DFT results

With PET-OMat-S+D3(BJ) (machine-learned potential), we obtain for diamond (C) (biaxially strained by +3% in the (110) plane) (remark: without LO-TO splitting) a top optical phonon of 1259 cm⁻¹. Measurements on unstrained C (diamond, Fd-3m) find a highest zone-centre phonon of 1332 cm⁻¹ (single crystal, Raman).

Calculations on an ultrathin sheet of Ga1 Se1 (isotropic in-plane strain of +0.8%) with PET-MAD-S 1.6 (machine-learned potential) (remark: without LO-TO splitting) yield a top optical phonon of 296 cm⁻¹.

With DFT-PBE, we obtain for an ultrathin sheet of Mo1 S2 (+1% uniaxial strain along the shortest lattice vector) (remark: without LO-TO splitting) a top optical phonon of 457 cm⁻¹.

With GFN1-xTB (tight binding), we obtain for Ge4C [I-4m2] (remark: without LO-TO splitting) a top optical phonon of 462 cm⁻¹.

Calculations on Al1 Sb1 ([110] axis strained uniaxially by -0.8%) with DFT (r2SCAN) (remark: without LO-TO splitting) yield a top optical phonon of 316 cm⁻¹. As measured, unstrained Al1 Sb1 (F-43m) has a highest zone-centre phonon of 319 cm⁻¹ (infrared reststrahlen reflectivity).

Calculations on Ba2 Cl2 N2 Si1 [C2/m] with DFT-PBE (remark: without LO-TO splitting) yield a top optical phonon of 1223 cm⁻¹.

With DFT-PBE, we obtain for an ultrathin sheet of Bi2 S1 Te2 (+1.2% uniaxial strain along the shortest lattice vector) (remark: without LO-TO splitting) a top optical phonon of 215 cm⁻¹.

Calculations on C1 Ge3 [P3m1] with PET-OMAD-S (machine-learned potential) (remark: without LO-TO splitting) yield a top optical phonon of 725 cm⁻¹.

With MACE-MPA-0 (machine-learned potential), we obtain for As3 Cu1 Mg4 [P-6m2] (remark: without LO-TO splitting) a top optical phonon of 337 cm⁻¹.

With MACE-MPA-0+D3(BJ) (machine-learned potential), we obtain for La2Ag2Ge3O10 [I4/mmm] (remark: without LO-TO splitting) a top optical phonon of 780 cm⁻¹.

Calculations on hexagonal close-packed Sn (under 4.5 GPa) with SevenNet-0 (machine-learned potential) (remark: without LO-TO splitting) yield a top optical phonon of 88 cm⁻¹. In experiments on Sn (β-Sn, I41/amd) at ambient pressure, the highest zone-centre phonon is 132.5 cm⁻¹ (Γ5 mode, neutron scattering).

With DFT-PBEsol, we obtain for ordered In0.5Sc0.5N [P3m1] (remark: without LO-TO splitting) a top optical phonon of 561 cm⁻¹.

Calculations on macedonite (PbTiO3) with RPBE+U (remark: doubtful: it relaxed to a cell whose proportions differ from the given one's by over 8%; without LO-TO splitting) yield a top optical phonon of 763 cm⁻¹. In the lab, PbTiO3 (P4mm) shows a highest zone-centre phonon of 794 cm⁻¹ (tetragonal, single crystal, A1(LO3) mode, Raman).

With SevenNet-0 (machine-learned potential), we obtain for BaAg2Se2 [I4/mmm] (-1% biaxial strain in the (001) plane) (remark: without LO-TO splitting) a top optical phonon of 149 cm⁻¹.

With SevenNet-0 (machine-learned potential), we obtain for Cu1 O2 Ti1 [R3m] (remark: doubtful: it relaxed to a cell whose proportions differ from the given one's by over 8%; without LO-TO splitting) a top optical phonon of 443 cm⁻¹.

Calculations on Pd2LiAg3H4 [Amm2] with PET-OMat-S (machine-learned potential) (remark: without LO-TO splitting) yield a top optical phonon of 1533 cm⁻¹.

With AM05, we obtain for B1 N2 Sc1 [P3m1] (remark: without LO-TO splitting) a top optical phonon of 1070 cm⁻¹.

Calculations on Li3Ga [Fm-3m] with DFT-PBEsol (remark: without LO-TO splitting) yield a top optical phonon of 388 cm⁻¹.

Calculations on marcasite-type RuAs2 with DFT (r2SCAN) (remark: without LO-TO splitting) yield a top optical phonon of 303 cm⁻¹.

Calculations on Al2 Ni1 [P-3m1] (biaxially strained by +1.5% in the (0001) plane) with DFT-PBEsol (remark: without LO-TO splitting) yield a top optical phonon of 355 cm⁻¹.

With MACE-MPA-0 (machine-learned potential), we obtain for Mg1 O3 Ti1 [C2/c] (remark: without LO-TO splitting) a top optical phonon of 851 cm⁻¹. Experiment gives Mg1 O3 Ti1 (R-3) a highest zone-centre phonon of 714 cm⁻¹ (powder, 293 K, Raman spectroscopy).

Calculations on an ultrathin sheet of B1 N1 (isotropic in-plane strain of +2%) with DFT (r2SCAN) (remark: without LO-TO splitting) yield a top optical phonon of 1254 cm⁻¹.

Calculations on RbCuScN2 [P-4m2] with PET-OMat-S (machine-learned potential) (remark: without LO-TO splitting) yield a top optical phonon of 553 cm⁻¹.

Calculations on a sheet of InS with DFT-PBEsol (remark: without LO-TO splitting) yield a top optical phonon of 292 cm⁻¹.

With MACE-MPA-0 (machine-learned potential), we obtain for C4 Hf1 Ta2 W1 [R3m] (remark: without LO-TO splitting) a top optical phonon of 675 cm⁻¹.

Calculations on C1 Si1 V2 [R-3m] (fixed Nb2CSi cell) with PET-OMat-S (machine-learned potential) (remark: without LO-TO splitting) yield a top optical phonon of 565 cm⁻¹.

Calculations on Ba1 Ge2 O7 Sn1 [Imma] with SevenNet-l3i5+D3(BJ) (machine-learned potential) (remark: without LO-TO splitting) yield a top optical phonon of 892 cm⁻¹.

Calculations on Mn1 O3 Sr2 [Immm] with SevenNet-0 (machine-learned potential) (remark: without LO-TO splitting) yield a top optical phonon of 436 cm⁻¹.

With DFT-PBE, we obtain for Ag1 Al1 Ni1 Pt1 [P4mm] (remark: without LO-TO splitting) a top optical phonon of 290 cm⁻¹.

Calculations on KLiNb2O6 [R32] with SevenNet-0 (machine-learned potential) (remark: without LO-TO splitting) yield a top optical phonon of 861 cm⁻¹.

With PET-MAD-S 1.6+D3(BJ) (machine-learned potential), we obtain for Cu2In2S3Se [C2] (remark: without LO-TO splitting) a top optical phonon of 317 cm⁻¹.

Calculations on Al1 Li5 N2 Te1 [P4/mmm] with PET-OMat-S (machine-learned potential) (remark: without LO-TO splitting) yield a top optical phonon of 815 cm⁻¹.